{"formula": "BeSiAsP", "sg": "Cc", "xc": "r2SCAN+rVV10", "heat of formation [eV/atom]": -0.4}
{"formula": "SbScZr2(112) surface", "sg": "P4_2/mmc, no. 131", "xc": "DFT (PBEsol)", "γ_surf [J/m2]": 1.3}
{"formula": "karrooite (MgO5Ti2)", "xc": "HSE06 hybrid DFT", "heat of formation [eV/atom]": -3.1, "measured": "formation enthalpy -2508 kJ/mol (powder, 298 K, quoted from thermochemical tables)"}
{"formula": "MoCoB", "sg": "Pnma", "xc": "r2SCAN meta-GGA", "heat of formation [eV/atom]": -0.4}